Calculated properties

We ran DFT (r2SCAN) on K$_8$Ag$_2$Au$_2$Bi$_3$Sb (#8) (remark: doubtful: it includes the strain energy of another functional's geometry) and found that its energy of mixing ΔE$_{mix}$ (reference states: K$_4$AgAuSb$_2$ and K$_4$AgAuBi$_2$, both in space group C2/m) is 0.590 meV per atom. When Ta substituting for Hf in HfNbS4 (P-3m1) (1 in 4) is calculated with r2SCAN+rVV10 (remark: doubtful), the N(E) within ~0.4 eV of E$_F$ is 0.413 states/eV per atom. When Cl substituting for Se (site 4 of 5) in Mo4S2Se5Te (P3m1) (20% Cl) is calculated with PBE+D3(BJ) (remark: doubtful), the total magnetization of the cell is 0.358 μB and the maximum site-projected spin moment is 0.264 μB. When BaGa$_2$Au$_3$ intermetallic (#164) is calculated with AM05, the N(E) within ~0.4 eV of E$_F$ is 0.415 states/eV per atom. As measured, MoS1.5Se0.5 (alloy, P63/mmc) has an optical gap of 1.79 eV (1 layer, photoluminescence). We ran PBEsol0 on F substituting for S (site 2 of 3) in ordered MoS$_{1.5}$Se$_{0.5}$ (#156) (sublattice concentration 1/12) and found that its calculated largest E$_g$ near the Fermi energy is 0.268 eV, its calculated electronic gap between occupied and empty levels is 0.000 eV, its total magnetization of the cell is 1 μB and its maximum site-projected spin moment is 0.312 μB. We ran MACE-MPA-0 (machine-learned potential) on a (100)-oriented ordered Mg$_{0.5}$Zn$_{0.5}$O surface (#40) (film thickness 11.5 Å) and found that its γ$_{surf}$ is 1.30 J/m². When CuZn (Pm-3m) is measured, the formation enthalpy is -23.9 kJ/mol. When β-brass (CuZn) is calculated with PBE+D3 (remark: doubtful: it includes the strain energy of another functional's geometry), the E$_{form}$ is -0.09 eV atom⁻¹. We ran PET-OMat-S (machine-learned potential) on B3P2N (Cmc21) and found that its E$_{form}$ is -0.42 eV atom⁻¹. We ran DFT (PBEsol) on zirconium nitride fluoride (#14) and found that its calculated energy band gap is 2.11 eV. In experiments on InAs (F-43m), the electron affinity is 4.9 eV. When a (10-10)-oriented wurtzite indium(III) arsenide surface (film thickness 7.4 Å) is calculated with PBE+D3(BJ), the E$_{vac}$ − E$_{CBM}$ is 4.05 eV. We ran vdW-DF-cx on the indium aluminum oxide InAlO$_3$ (#161) (remark: doubtful) and found that its directionally averaged hole effective mass (harmonic mean) is 2.804 mₑ. We ran DFT (PBEsol) on the neutral N vacancy (next to 2 Al and 4 Sc) in ordered Sc$_{0.75}$Al$_{0.25}$N (#221) (32-atom simulation cell, with respect to the elemental phases) and found that its formation enthalpy is 3.26 eV. We ran hybrid DFT (HSE06) on a (11-20)-oriented ordered Sc$_{0.5}$Al$_{0.5}$N surface (#156) (film thickness 10.0 Å) and found that its E$_{vac}$ − E$_{VBM}$ is 4.94 eV. We ran SevenNet-l3i5 (machine-learned potential) on the manganese platinum tin antimonide Mn$_2$Pt$_2$SnSb (#160) and found that its compression modulus is 113 GPa. We ran DFT (LDA) on the (001) surface of reidite (ZrSiO4) (I41/a) (10.6 Å film) and found that its E$_{vac}$ − E$_{CBM}$ is 3.83 eV. When HfSnO4 (P21212) is calculated with DFT (PBEsol), the E$_{form}$ is -2.69 eV atom⁻¹. When the neutral H interstitial in yttrium scandium indium nitride YSc$_3$InN$_5$ (#160) (30-atom simulation cell, with respect to the elemental phases) is calculated with DFT (PBEsol), the formation enthalpy is 0.64 eV. We ran DFT (PBEsol) on AlIn2GaP4 (P-42m) and found that its directionally averaged hole effective mass (harmonic mean) is 0.208 mₑ, its max. Γ phonon freq. (computed cell) is 404.1 cm^-1 and its energy of mixing ΔE$_{mix}$ (reference states: In$_3$GaP$_4$ and Al$_3$GaP$_4$, both in space group P-43m) is 6.957 meV per atom. We ran PET-OMat-S (machine-learned potential) on a neutral Ta vacancy in TaNb3N4 (Pmm2) (32-atom cell, from the pure elements) and found that its formation enthalpy is 1.50 eV. When Au substituting for Ag in Na3AgIn2 (Fd-3m) (1 in 4) is calculated with PET-OMAD-S (machine-learned potential), the energy of substitution is -0.55 eV. We ran DFT (LDA) on a sheet of VSnS4 (P2/m) (1 layer) and found that its E$_{form}$ is -0.62 eV atom⁻¹. When the neutral Sb vacancy in ordered AlSb$_{0.25}$As$_{0.75}$ (#215) (simulation box of 32 atoms) is calculated with DFT (PBEsol) (remark: doubtful: the moment doesn't fit the electron count, so bands are partly filled on this k-mesh), the total magnetization of the cell is 0.869 μB and the maximum site-projected spin moment is 0.041 μB. When a freestanding sheet of ordered GeS$_{0.5}$Se$_{0.25}$Te$_{0.25}$ (#6) (1 ML) is calculated with rev-vdW-DF2, the E$_{form}$ is -0.13 eV atom⁻¹. When the (010) surface of AuCuSn$_2$ intermetallic (#58) (film thickness 10.9 Å) is calculated with DFT (PBEsol), the γ$_{surf}$ is 0.77 J/m². When a neutral Al-on-Ga antisite (site 2 of 2) in ordered Al$_{0.5}$Ga$_{0.5}$N (#156) (32-atom simulation cell, with respect to the elemental phases) is calculated with DFT (PBEsol), the formation enthalpy is -1.79 eV. Measurements on Si3N4 (P31c) find an optical gap of 5.6 eV (powder, diffuse reflectance edge). When α-Si3N4 (P31c) is calculated with revTPSS, the calculated largest E$_g$ near the Fermi energy is 4.707 eV and the calculated electronic gap between occupied and empty levels is 4.707 eV. When the (100) surface of hafnium titanium nitride HfTiN (#31) (film thickness 4.7 Å) is calculated with PET-MAD-S 1.6 (machine-learned potential), the γ$_{surf}$ is 2.63 J/m². When the neutral O vacancy (next to 2 Li and 4 Mg) in lithium magnesium manganese oxide LiMg$_6$MnO$_8$ (#123) (32-atom simulation cell, with respect to the elemental phases) is calculated with revPBE (remark: doubtful: it includes the strain energy of another functional's geometry), the formation enthalpy is 5.66 eV. We ran PBE+D3(BJ) on a freestanding sheet of TiAsCl (#156) (thickness of 2 layers) (remark: doubtful) and found that its E$_{vac}$ − E$_{CBM}$ is 4.47 eV. We ran PET-OMat-S (machine-learned potential) on the (11-20) surface of beryllium yttrium tantalum silicide Be$_2$YTaSi$_2$ (#164) (film thickness 3.7 Å) and found that its γ$_{surf}$ is 1.86 J/m². When TiTaCN (#160) is calculated with DFT (r2SCAN), the lattice constant a is 3.080 Å and the cell length c is 15.19 Å. When a freestanding sheet of palladium dibromide (#166) (1 ML) is calculated with rev-vdW-DF2, the N(E) within ~0.2 eV of E$_F$ is 2.105 states/eV per atom.